DFT results

When a neutral O vacancy (V_O) in SnSiO4 in I4_1/amd, no. 141 (36-site supercell, all Δμ = 0 relative to the elemental phases) is calculated with r2SCAN (remark: doubtful: it includes the strain energy of another functional's geometry), the formation energy is 5.24 eV.
We ran PBE on a (11-20) slab of CoCuAl in P3m1, no. 156 (4.0 Å slab) and found that its net magnetic moment is 0.48 μB per atom.
We ran PBEsol on the (100) surface of CaMnBi2 in P4/nmm (4.5 Å film) (remark: not the ground state) and found that its density of states within about 0.2 eV of the Fermi level is 0.481 states/eV per atom and its largest spin moment on one atom is 3.573 μB.
When a neutral Al-on-P antisite (Al_P) in Al2PAs in R3m, no. 160 (28-atom supercell under +4.5% (0001) biaxial strain ({111} of the parent cubic lattice), pure-element chemical potentials) is calculated with SevenNet-0 (machine-learned potential), the formation energy is 2.43 eV.
We ran PBE on ZrTiSi2 in P2_1/m, no. 11 (with +1% equibiaxial strain parallel to (100) in the ordered crystal's frame) and found that its lattice constant a is 5.156 Å, its lattice constant b is 3.761 Å and its lattice constant c is 6.879 Å.
We ran WC on LaSi2NbO8 in I-4m2 (remark: doubtful: it includes the strain energy of another functional's geometry) and found that its formation energy is -2.81 eV per atom.
We ran r2SCAN on a neutral Mg-on-Zn antisite in MgZnF4 in Cmmm (24-atom cell) and found that its theoretical widest gap near the Fermi level is 6.070 eV and its theoretical gap between filled and empty levels is 6.070 eV.
When LaSc2BiO6 in Pmm2, no. 25 is calculated with MACE-MPA-0 (machine-learned potential), the formation energy is -3.04 eV per atom.
We ran AM05 on a (11-20) slab of In2GaAl2As5 in R3m, no. 160 (6.2 Å slab) and found that its ionization potential is 5.00 eV.
We ran rev-vdW-DF2 on Bi on the Cd site (Bi_Cd) (site 2 of 2) in CdHgS2 in Cm, no. 8 (25% Bi doping) and found that its theoretical widest gap near the Fermi level is 0.681 eV and its theoretical gap between filled and empty levels is 0.000 eV.
We ran PBE on the (010) surface of MgZnO2 in Cm (6.6 Å film) and found that its theoretical smallest direct gap is 2.100 eV. Experiment gives MgZnO2 (alloy, P63mc) a band gap of 4.5 eV (film).
When Ge substituting for Sb in SrHfSb2 in R-3m (1 in 14) is calculated with r2SCAN, the density of states within about 0.4 eV of the Fermi level is 0.202 states/eV per atom.